[PBEsol+D3] cadmium telluride (CdTe) (remark: without LO-TO splitting): top optical phonon = 150 cm-1; vs experiment: highest zone-centre phonon = 141 cm⁻¹ (Raman scattering)
[GGA-PBE] MgCdZnO3 [No. 156] (remark: doubtful: it includes the strain energy of another functional's geometry): energy of formation = -1.64 eV/atom
[PET-MAD-S 1.6 (machine-learned potential)] TiVSi2 [No. 65]: bulk modulus = 146 GPa
[DFT-LDA] FeO [Fm-3m], +3% uniaxial strain along [111]: net moment = 1.96 μB/atom
[HSE] β-silicon nitride, started as P63/m: theoretical smallest direct gap = 6.004 eV; vs experiment: Si3N4 (cubic spinel, Fd-3m): band gap = 4.8 eV (powder, soft X-ray absorption and emission spectroscopy)
[PET-MAD-S 1.6 (machine-learned potential)] SrCa3Hg2Sn2 [No. 115], +3% uniaxial strain along [001], other dimensions held: energy relative to the unstrained cell = 7.015 meV/atom, uniaxial stress, positive in tension = 2.534 GPa
[HSE06@PBE] Ga2AlP3 [No. 36], Cmc21 order with 33% unlike pairs: theoretical band gap = 2.31 eV
[PET-OMat-S (machine-learned potential)] CrW3CN3 [No. 156]: bulk modulus = 341 GPa
[r²SCAN] Na3Li5CrO6 [No. 185]: theoretical gap between filled and empty bands at the mesh's k-points, which can be wider than the band gap (0 if under 0.1 eV) = 1.89 eV
[GFN1-xTB (tight binding)] rock-salt indium(III) phosphide: volume = 20.1 Å³/atom; vs experiment: InP (F-43m): volume = 25.27 Å³/atom (diffraction)
[r²SCAN] PtCuAl2 [No. 164] (remark: doubtful: it includes the strain energy of another functional's geometry): energy of formation = -0.48 eV/atom
[GGA-PBE] ZnSiN2 [P3m1]: elastic constant C13 = 78.95 GPa, elastic constant C33 = 369.3 GPa, elastic constant C44 = 72.32 GPa
[GGA-PBEsol] Sn6BiAs3 [No. 166] (remark: doubtful: the k-mesh, or the interpolation on it, may be too coarse): density of states within about 0.2 eV of the Fermi level = 0.278 states/eV per atom
[r²SCAN] Cs2LiInI6 [No. 123] (remark: doubtful): density of states within about 0.2 eV of the Fermi level = 0.122 states/eV per atom
[MACE-MPA-0 (machine-learned potential)] PbCaHf2O6 [P4/mmm] (remark: without LO-TO splitting): top optical phonon = 812 cm-1
[PBE+U] Gd3ZnGe2 [No. 62]: volume = 24.2 Å³/atom